tetragonal RhCuAl2 in P4/mmm, #123; r2SCAN (remark: without LO-TO splitting); highest phonon wavenumber at q = 0 (without LO–TO splitting) 376 cm-1
tetragonal Zn3STe2 in I-4m2, #119; PBE (remark: without LO-TO splitting); highest phonon wavenumber at q = 0 (without LO–TO splitting) 244 cm-1
calcite-type scandium borate in R-3c, #167, at 1.5 GPa; PBEsol (remark: without LO-TO splitting); highest phonon wavenumber at q = 0 (without LO–TO splitting) 1222 cm-1
monoclinic aluminum niobate in C2/c, #15; PET-OMAD-S (machine-learned potential) (remark: without LO-TO splitting); highest phonon wavenumber at q = 0 (without LO–TO splitting) 760 cm-1
TaWC in P3m1, on the lattice of TaNbC; PBEsol (remark: without LO-TO splitting); highest phonon wavenumber at q = 0 (without LO–TO splitting) 643 cm-1
calcite CaCO3 in R-3c, -0.8% biaxial strain in the (0001) plane; PBEsol (remark: without LO-TO splitting); highest phonon wavenumber at q = 0 (without LO–TO splitting) 1435 cm-1 [lab value: CaCO3 (calcite, R-3c): highest zone-centre phonon 1440 cm⁻¹ (powder, film, micro-Raman)]
layered LiCoO2 in R-3m, +1.2% biaxial strain in the (0001) plane; PBEsol (remark: without LO-TO splitting); highest phonon wavenumber at q = 0 (without LO–TO splitting) 577 cm-1 [lab value: unstrained LiCoO2 (rhombohedral layered, R-3m): highest zone-centre phonon 595 cm⁻¹ (Raman spectroscopy)]
BaCd2Sb2 in P-3m1; PBEsol (remark: without LO-TO splitting); highest phonon wavenumber at q = 0 (without LO–TO splitting) 139 cm-1
trigonal W2Ag in P-3m1, #164; PET-OMat-S (machine-learned potential) (remark: without LO-TO splitting); highest phonon wavenumber at q = 0 (without LO–TO splitting) 179 cm-1
zinc-blende AlP in F-43m, -0.8% biaxial strain in the (110) plane; WC (remark: without LO-TO splitting); highest phonon wavenumber at q = 0 (without LO–TO splitting) 442 cm-1 [lab value: unstrained AlP (F-43m): zone-centre TO phonon 54.6 meV (300 K)]
cubic barium hexaboride in Pm-3m, #221; PBE (remark: without LO-TO splitting); highest phonon wavenumber at q = 0 (without LO–TO splitting) 1101 cm-1
alpha-tin, -3% biaxial strain in the (001) plane; PBE (remark: without LO-TO splitting); highest phonon wavenumber at q = 0 (without LO–TO splitting) 182 cm-1 [lab value: Sn (diamond cubic (alpha-Sn), Fd-3m): highest zone-centre phonon 198 cm⁻¹ (film, 300 K, Raman spectroscopy)]